| compound | space group | theory | cell volume per atom [Å3/atom] | experiment |
|---|---|---|---|---|
| BaSrTl4O4 | P2/m | vdW-DF3-opt1 | 21.3 | - |
| Na2SnICl3 | Amm2 | GGA-PBEsol | 28.5 | - |
| Cu3O2F2 | P21/c | PET-OMat-S (machine-learned potential) | 11.8 | - |
| RbFeS2 | C2/c | MACE-MPA-0 (machine-learned potential) | 25.0 | - |
| Pd2Al | Pnma | r²SCAN | 14.3 | - |
| Li2TlCl3 | P-4m2 | mBEEF | 23.4 | - |
| V3Mn2Fe | P4/mmm | GGA-PBEsol | 11.4 | - |
| GaAl4N5 | I4/m | LDA | 8.3 | - |
| HfPdAu2 | Pmmn | r²SCAN | 17.2 | - |
| Ag2Au7Cu | Pm | EAM (force field) | 16.4 | - |
| Ca3SiN3 | R-3 | PET-OMAD-S (machine-learned potential) | 15.1 | - |
| SrZnO2 | P3121 | rigid-ion Morse (force field) | 15.5 | SrZnO2 (Pnma): volume 13.90 Å³/atom (diffraction) |
| Nb2WTiO8 | Cmmm | GGA-PBEsol | 11.2 | - |
| Ga2AlP2As | Fmmm | GGA-PBEsol | 17.0 | - |
| RaCoO6At | P312 | HSE | 15.5 | - |
| TiCl2 | C2/m | HSE06+D3 | 19.9 | - |